Calculated properties

compound	symmetry	case	method	atomic volume [A^3/atom]	observed
CdSnAsP	I212121, orthorhombic	-	r²SCAN	27	-
Sc11Ga20WO48	F222, orthorhombic	-	r²SCAN	11	-
Ti4VGe3	I4/mcm, tetragonal	-	r²SCAN	15	-
Sr19Al9N9	C2/m, monoclinic	-	r2SCAN+rVV10	26	-
ZnBe2S3	Fdd2, orthorhombic	-	r2SCAN+rVV10	16	-
Cs16OF15	R-3m	-	r²SCAN	24	-
BaRh4As12	Im-3, cubic	-	r2SCAN+rVV10	19	-
DyFe2Al2B	P4/mmm	-	r²SCAN	15	-
HfNiGe	Pnma, orthorhombic	-	r²SCAN	15	-
SbAsTe3	C2/m	-	r2SCAN+rVV10	31	-
Cu2HgSe3	Cc, monoclinic	-	r2SCAN+rVV10	22	-
Dy4CrGa12	Im-3m, cubic	-	r²SCAN	19	volume 18.53 Å³/atom (295 K, diffraction)
ZnInAsTe	Cc	-	HSE06+D3	27	-
ε-CoSi	-	-	r2SCANh	10	-
CaAg2	Imma, orthorhombic	-	r²SCAN	23	volume 23.05 Å³/atom (diffraction)
ErZr2Fe9	R-3m, rhombohedral	-	r²SCAN	15	-
Ag17CuIn9Al9O36	P3m1, trigonal	-	r2SCANh	13	-
Cu3NbSe2S2	Cmm2, orthorhombic	-	r²SCAN	22	-
InGe6Te8	R-3, rhombohedral	-	r2SCAN+rVV10	30	-
Ti32ON32	P-43m, cubic	non-spin-polarized	r²SCAN	10	-
KLiTe	P4/nmm, tetragonal	-	HSEsol	29	volume 30.12 Å³/atom (diffraction)
CeFeCo	Imma, orthorhombic	-	r²SCAN	16	-
Ta2NbS6	C2/m	-	r²SCAN	21	-
YRe2SiC	Cmcm, orthorhombic	-	r2SCAN+rVV10	15	-
HgZn15Al16O16N16	Cm	-	r2SCANh	11	-
Cd3Zn2TeSe4	Imm2	-	r²SCAN	27	-
KTaSBr4	C2, monoclinic	-	HSE06+D3	29	-
AcNi2	P6/mmm	-	r²SCAN	21	-
Rb4SeBr2	I41/amd, tetragonal	-	r2SCAN+rVV10	41	-
Ca7Cu16MgS16	P-3m1, trigonal	-	r2SCANh	17	-
Y2Ge	Pnma, orthorhombic	-	r²SCAN	26	-
Cu6Hg3Sb4S12	R3, rhombohedral	-	r²SCAN	22	-